| compound | space group | case | experiment | method | remark | highest phonon wavenumber at q = 0 (without LO–TO splitting) [1/cm] |
|---|---|---|---|---|---|---|
| cubic WO₃ | #221 | sheared by +2.25% between the [001] and [110] axes | - | HSE06 | without LO-TO splitting | 589 |
| trigonal TiTaWRu₃ | #156 | - | - | PET-MAD-S 1.6 (machine-learned potential) | without LO-TO splitting | 230 |
| orthorhombic BaTeI | #71 | - | - | PET-MAD-S 1.6 (machine-learned potential) | without LO-TO splitting | 180 |
| scheelite-type LuVO4 | I41/a | - | highest zone-centre phonon 830 cm⁻¹ (Raman) | r²SCAN | without LO-TO splitting | 843 |
| tetragonal AsTaO₄ | #88 | - | - | HSE06 | without LO-TO splitting | 796 |
| tetragonal HfCo₃Zn₂ | #123 | - | - | PBEsol | without LO-TO splitting | 248 |
| Ag3AuAl4 | P4/mmm | - | - | PBEsol | without LO-TO splitting | 316 |
| orthorhombic HfCl₃Br | #31 | - | - | HSE06+D3(BJ) | without LO-TO splitting | 395 |
| Ga4BAs5 | R3m | +1% uniaxial strain along [11-20], other dimensions held | - | MACE-MPA-0 (machine-learned potential) | without LO-TO splitting | 426 |
| trigonal ordered Na₀.₅Li₀.₅BeSb | #164 | +2.4% uniaxial strain parallel to [11-20] | - | r²SCAN | without LO-TO splitting | 494 |
| hexagonal AlN | #194 | - | AlN (F-43m): highest zone-centre phonon 646 cm⁻¹ (film, infrared spectroscopic ellipsometry) | HSE06 | without LO-TO splitting | 807 |
| tetragonal Zr₂NbAu | #123 | - | - | HSE06 | without LO-TO splitting | 201 |
| cubic IrPdCuAl | #216 | - | - | r²SCAN | without LO-TO splitting | 296 |
| monoclinic ordered Zr₀.₅Ti₀.₅Te₂ | #10 | ε_biax = -1.2% in the (100) plane | - | rVV10 | without LO-TO splitting | 235 |
| triclinic In₄AlGaP₄Sb₂ | #1 | in the In₄AlGaAs₄Sb₂ lattice | - | MACE-MPA-0 (machine-learned potential) | without LO-TO splitting | 352 |
| KAuC2 | P42/mmc | - | KAuC2 (P4/mmm): highest zone-centre phonon 1997 cm⁻¹ (powder, Raman) | HSE06 | without LO-TO splitting | 2089 |
| tetragonal LuBi₂O₄Cl | #123 | - | - | r²SCAN | without LO-TO splitting | 559 |
| monoclinic Ca₃Zn₂P₄ | #12 | - | - | PET-MAD-S 1.6 (machine-learned potential) | without LO-TO splitting | 420 |
| monoclinic BiSb₃SeTe₅ | #6 | in the InSb₃SeTe₅ lattice | - | PET-OMat-S+D3(BJ) (machine-learned potential) | without LO-TO splitting | 172 |
| orthorhombic KTlS₃ | #36 | - | - | PBEsol | without LO-TO splitting | 442 |
| tetragonal Cr₃WSb₈ | #89 | ε_biax = -1.2% in the (110) plane | - | PBEsol | without LO-TO splitting | 241 |
| cubic Hf₂RuCu | #225 | -0.8% uniaxial strain parallel to [110] | - | r²SCAN | without LO-TO splitting | 165 |
| monoclinic ordered Ba₀.₅Sr₀.₂₅Ca₀.₂₅O | #10 | - | - | r2SCAN+D3(BJ) | without LO-TO splitting | 444 |
| orthorhombic WNi₂ | #71 | ε_biax = -1% in the (001) plane | - | HSE06 | without LO-TO splitting | 283 |